Calculated properties

With rVV10, we obtain for rhombohedral Cd2AsPSe6 (space group R3, #146) (remark: doubtful) an orientationally averaged effective hole mass (harmonic average) of 0.629 mₑ.

Calculations on the (11-20) face of trigonal Cd2ZnTe3 (space group P3m1, #156) (4.6 Å thin film) with HSE06@PBE yield an electron affinity (EA) of 3.17 eV.

Calculations on the neutral N vacancy (VN) in willemite-II silicon nitride (28 atoms per supercell) with PBEsol0 yield a calculated largest eigenvalue gap in the neighborhood of the Fermi level of 2.540 eV, a calculated energy gap between occupied and unoccupied states of 0.000 eV, a M_tot per cell of 1 μB and a largest atomic spin magnetic moment of 0.096 μB. In the lab, undoped Si3N4 (amorphous) shows a band gap of 5.0 eV (298 K).

With PBE+D3(BJ), we obtain for trigonal ordered Hg0.25Zn0.75S (space group P3m1, #156) (remark: doubtful: it includes the strain energy of another functional's geometry) a heat of formation of -0.68 eV/atom.

Calculations on the (100) face of monoclinic Nb2WMo2 (space group C2/m, #12) (13.0 Å thin film) with DFT-PBEsol yield a mean nearest-neighbour distance of 2.657 Å, a slab thickness d between the centres of the outermost atoms of 11.41 Å and a minimum distance between any two atoms of 2.578 Å.

With DFT (LDA), we obtain for Br substituting for Te (next to 3 Ge and 3 In) in GeIn2Te4 (space group R3m) (25% Br) a density of states N(E) averaged over approximately EF ± 0.4 eV of 0.333 states/eV per atom.

With SevenNet-0 (machine-learned potential), we obtain for trigonal VCrSe2 (space group P-3m1, #164) (remark: not the ground state) a heat of formation of -0.42 eV/atom.

With DFT-PBEsol, we obtain for the (010) face of orthorhombic Al3As2Sb (space group Imm2, #44) (12.4 Å thin film) an ionisation energy of 4.87 eV.

Calculations on rhombohedral PdPt3As8 (space group R-3, #148) with PET-OMAD-S (machine-learned potential) yield a GH of 71.63 GPa, a Young's modulus (Voigt–Reuss–Hill average) of 182.7 GPa, a highest phonon frequency at q = 0 for the cell used in the calculation of 272.4 1/cm, a mixing enthalpy with respect to Pa-3 PtAs2 and Pa-3 PdAs2 of -0.933 meV atom⁻¹, a Poisson's ratio (Voigt–Reuss–Hill average) of 0.276 and a speed of sound (longitudinal, polycrystalline) of 4.816 km/s.

With rigid-ion Morse (force field), we obtain for rock-salt ZnO (space group Fm-3m) a GH of 114.2 GPa, a Young's modulus (Voigt–Reuss–Hill average) of 285.7 GPa, an elastic constant C11 of 326.5 GPa, an elastic constant C12 of 123.6 GPa, an elastic constant C44 of 123.6 GPa and a Poisson's ratio (Voigt–Reuss–Hill average) of 0.251. In the lab, ZnO (P63mc) shows a shear modulus of 44.2 GPa and a Young's modulus of 124 GPa (298 K). In the lab, ZnO (wurtzite, P63mc) shows a Poisson's ratio of 0.357 (single crystal, 293 K, Hill average from single-crystal constants, ultrasonic pulse).

Calculations on cubic Ga4P3N (space group P-43m, #215) with DFT-PBE yield a V/N of 18.3 Å³/atom.

With PBE+D3(BJ), we obtain for a freestanding sheet of orthorhombic ordered W0.5Mo0.5Se2 (space group Pmma, #51) (2L) a cleavage energy Ecl of 0.58 J/m^2.

With PBE+D3(BJ), we obtain for In2Te3 (space group R-3m) a V/N of 29.8 Å³/atom. Measurements on In2Te3 (F-43m) find a volume of 35.18 Å³/atom (diffraction).

Calculations on the (100) face of tetragonal Ca2Au2Pb (space group P4/mbm, #127) (7.8 Å thin film) with PET-OMAD-S (machine-learned potential) yield an E_surf of 0.77 J/m^2.

With DFT-r2SCAN, we obtain for the neutral B vacancy (VB) (site 3 of 4) in rhombohedral B12AsP (space group R3m, #160) (56 atoms per supercell) a M_tot per cell of 1 μB and a largest atomic spin magnetic moment of 0.156 μB.

Calculations on Ga2AlAs2Sb (space group P3m1) with PET-OMat-S (machine-learned potential) yield an incompressibility of 55 GPa.

With MACE-MPA-0 (machine-learned potential), we obtain for orthorhombic ordered Sn0.5Si0.5O2 (space group C2221, #20) a heat of formation of -2.22 eV/atom.

Calculations on the (100) face of tetragonal ordered LaGa0.5Al0.5O3 (space group I4/m, #87) (10.8 Å thin film) with DFT-PBEsol yield an electron affinity (EA) of 2.90 eV.

With rigid-ion Morse (force field), we obtain for rhombohedral barium titanate (remark: doubtful) a V/N of 12.8 Å³/atom. Experimentally, BaTiO3 (R3m) has a volume of 12.83 Å³/atom (diffraction).

Calculations on the (100) face of orthorhombic Au3In (space group Pmmn, #59) (7.0 Å thin film) with PET-OMat-S (machine-learned potential) yield an E_surf of 0.54 J/m^2.

With r2SCAN+D3(BJ), we obtain for a freestanding sheet of monoclinic ordered Hf0.5Zr0.5SeTe (space group P2/m, #10) (number of layers: 1) a mean nearest-neighbour distance of 2.745 Å, a thickness excluding van der Waals radii of 3.650 Å, an a of 3.883 Å and a b lattice parameter of 6.714 Å.

With PBE+D3(BJ), we obtain for the neutral S vacancy (VS) (site 1 of 2) in 3R-molybdenum disulfide (36-atom supercell at +1.5% (0001) epitaxial strain) a calculated largest eigenvalue gap in the neighborhood of the Fermi level of 0.266 eV and a calculated energy gap between occupied and unoccupied states of 0.212 eV.

With DFT-PBEsol, we obtain for the (110) surface of rock-salt SrS (space group Fm-3m) (8.5 Å film) an electron affinity (EA) of 1.94 eV.

Calculations on AlB2P3 (space group P3m1) with PBE+D3 yield a calculated largest eigenvalue gap in the neighborhood of the Fermi level of 0.230 eV and a calculated energy gap between occupied and unoccupied states of 0.230 eV.